DFT results

## ordered Hf₀.₅Ti₀.₅Ga in P4/mmm, #123
r2SCAN-L results
formation energy from the elements: -0.4 eV atom⁻¹

## Ga3AsSb2 in P3m1
GAM results
calculated bandgap: 0.0 eV

## Mg₂AsI in R3m, #160
DFT-PBEsol results
effective mass of electrons: 0.35 m₀

## ordered LiIn₀.₅Ga₀.₅S₁.₅Se₀.₅ in P1, #1
DFT (r2SCAN) results
effective mass of electrons: 0.32 m₀

## L12 trititanium aluminide
DFT (r2SCAN) results
average DOS within approximately ±0.2 eV of the Fermi level: 0.967 states/eV per atom
mean carrier speed at the Fermi energy: 2.333 10⁵ m/s
modulus of rigidity (Hill average): 72.95 GPa
Hill Young's modulus EH: 181.5 GPa
E − E(P63/mmc): 29.88 meV per atom
Poisson's ratio (Hill): 0.244
expt.: Ti3Al (P63/mmc): shear modulus 59 GPa, Poisson's ratio 0.31 (polycrystal, 298 K); Ti3Al (close-packed hexagonal, P63/mmc): Young's modulus 144 GPa

## Ga3PAsSb in C2221
DFT-PBEsol results
remark: without LO-TO splitting
maximum zone-center phonon frequency (no LO-TO splitting): 349 cm^-1

## TaLaN₂Te in P4mm, #99
SCAN+rVV10 results
calculated direct gap Eg,dir: 0.886 eV

## ZnYAsO in R-3m, #166
hybrid DFT (HSE06) results
formation energy from the elements: -2.0 eV atom⁻¹